{"formula": "Ir3Mg", "sg": "Imm2", "xc": "DFT-r2SCAN", "cell volume per atom [Å3/atom]": 14.4}
{"formula": "PbSr3O4", "sg": "R3m", "xc": "DFT-r2SCAN", "cell volume per atom [Å3/atom]": 17.5}
{"formula": "Ni5Ca4N5", "sg": "P4/m", "xc": "r2SCAN+rVV10", "cell volume per atom [Å3/atom]": 15.8}
{"formula": "BeNaAs", "sg": "P63/mmc", "xc": "DFT-r2SCAN", "cell volume per atom [Å3/atom]": 18.7, "measured": "volume 18.85 Å³/atom (diffraction)"}
{"formula": "SrMnZnAs2", "sg": "P3m1", "xc": "DFT-r2SCAN", "cell volume per atom [Å3/atom]": 22.8}
{"formula": "ZrHoSb", "sg": "I4/mmm", "xc": "DFT-r2SCAN", "cell volume per atom [Å3/atom]": 25.0}
{"formula": "Cs3OBr", "sg": "P63/mmc", "xc": "r2SCAN+rVV10", "cell volume per atom [Å3/atom]": 36.0}
{"formula": "LiKTe", "sg": "F-43m", "xc": "r2SCAN+rVV10", "cell volume per atom [Å3/atom]": 28.9, "measured": "LiKTe (P4/nmm): volume 30.12 Å³/atom (diffraction)"}